Calculations on PdGa₅ (I4/mcm) with GGA-PBEsol yield a density of states within about 0.4 eV of the Fermi level of 0.261 states/eV per atom.
Calculations on Ta2WVTe8 (P3m1) (+1.6% biaxial strain in the (0001) plane, other dimensions held) with HSE (remark: doubtful: the k-mesh, or the interpolation on it, may be too coarse) yield a net moment of 0.17 μB/atom.
Calculations on CaZn₂O₃ (Immm) with HSE yield a calculated smallest direct gap of 3.608 eV, a shear modulus (Hill average) of 55.38 GPa, a Young's modulus (Hill average) of 146.2 GPa, a Poisson's ratio (Hill average) of 0.320, a longitudinal speed of sound in a polycrystal of 6.318 km/s and a transverse speed of sound in a polycrystal of 3.253 km/s.
Calculations on Mo₄Ru₆CoNi (Cm) with r²SCAN yield a lattice constant a of 26.12 Å, a lattice constant b of 2.721 Å, a lattice constant c of 4.711 Å, a density of 11.17 g/cm³, a mean distance to the nearest neighbour of 2.618 Å and a β of the conventional cell of 100.4 °.
With DD-RSH-CAM, we obtain for Ca₂MgWO₆ (P2₁/c) an onset of strong absorption (10 per μm) of 6.173 eV, a reflectance at 589 nm of 10.85 %, a refractive index at 589 nm of 1.982, an extinction coefficient at 589 nm of 0.000, a refractive index at 193 nm of 3.410 and an extinction coefficient at 193 nm of 0.777.
With GGA-PBEsol, we obtain for Eu₂Pt (Fm3̄m) a density of 9.730 g/cm³, a mean distance to the nearest neighbour of 3.024 Å, a lattice constant a of 6.984 Å and a mean distance from the Eu site to its 3 nearest neighbours of 3.024 Å.
Calculations on Sr₃HfZrO₇ (I4mm) with r²SCAN yield a volume of 14.8 Å³/atom.
Calculations on Tl₂FeF₅ (P4/mmm) with PET-OMat-S (machine-learned potential) yield a shear modulus (Hill average) of 9.47 GPa, a Young's modulus (Hill average) of 25.20 GPa, a highest zone-centre vibration of the computed cell of 517.1 cm⁻¹, a Poisson's ratio (Hill average) of 0.330, a longitudinal speed of sound in a polycrystal of 2.547 km/s and a transverse speed of sound in a polycrystal of 1.284 km/s.
With BLYP, we obtain for Zr₃Fe₂Au (P4/mmm) (remark: doubtful: it includes the strain energy of another functional's geometry) an energy of formation of -0.29 eV/atom.
Calculations on SrTaO₃ (I4/mcm) with LDA (remark: doubtful: it includes the strain energy of another functional's geometry) yield an energy of formation of -3.42 eV/atom.
With EAM (force field), we obtain for ZrFeCo4 (F-43m) a volume of 12.6 Å³/atom.
Calculations on VMnFeGa (P4̄3m) with TPSS (remark: doubtful: the result may owe much to the strain of another method's geometry) yield a net moment of 0.28 μB/atom. Experiment gives VMnFeGa (alloy, disordered L2_1-type Heusler, Fe/Mn mixed 50:50, Fm-3m) a saturation moment per atom of 0.23 μB (5 K, isothermal magnetization).
With HSE, we obtain for MnGeSe₄ (P2/m) (spins antiparallel between neighbouring (100) planes) a calculated band gap of 0.00 eV.
Calculations on AgCuNiSn (Pmmm) (at the lattice parameters of AgCuPdSn) with vdW-DF2 yield a net moment of 0.00 μB/atom.
With MS0, we obtain for InBi (P4/nmm) (-2.4% biaxial strain in the (100) plane) a volume of 29.2 Å³/atom. In the lab, unstrained InBi (P4/nmm) shows a volume of 29.88 Å³/atom (diffraction).
With GGA-PBEsol, we obtain for BeK₂SiTeSe₃ (P1) an energy of formation of -0.79 eV/atom.
Calculations on Ti₆IrCo (I4/mmm) with GAM (remark: doubtful: it includes the strain energy of another functional's geometry) yield an energy of formation of -0.24 eV/atom.
With r²SCAN, we obtain for CrSi (P213) (-3% uniaxial strain along [110]) a density of 5.701 g/cm³, a mean distance to the nearest neighbour of 2.276 Å, a shortest distance from Cr to its first shell of neighbours of 2.257 Å, a longest distance from Cr to its first shell of neighbours of 2.830 Å and a mean transverse strain of 0.795 %. Experimentally, unstrained CrSi (cubic, P213) has a density of 5.43 g/cm³ (theoretical density).
Calculations on Fe₅B₂Si (I4/mcm) with PBEsol+DMFT yield a largest lasting moment of a d shell in the paramagnet of 0.922 μB, a largest instantaneous moment of a d shell of 1.931 μB and a mass enhancement of the quasiparticles of 2.258.
Calculations on YSc3AlN5 (Imm2) with GW (G₀W₀@HSE06) yield a calculated band gap of 1.35 eV.
Calculations on KRbU2O6 (Fm-3m) with HLE16 yield a net moment of 0.20 μB/atom.
With PET-OMat-S (machine-learned potential), we obtain for Pt₂Cu₂Al (R3̄m) a shear modulus (Hill average) of 64.10 GPa, a Young's modulus (Hill average) of 170.8 GPa, an elastic constant C11 of 277.3 GPa, an elastic constant C12 of 126.6 GPa, an elastic constant C13 of 108.3 GPa and an elastic constant C33 of 282.7 GPa.
Calculations on V₄MoSi₃C₈ (P3m1) with r²SCAN yield a density of states within about 0.4 eV of the Fermi level of 0.496 states/eV per atom.
Calculations on Y₂Se₃ (P3̄m1) ([11̄00]–[0001] shear strain: +2.25%) with LDA (remark: doubtful) yield a mean electron mass of 0.36 m_e.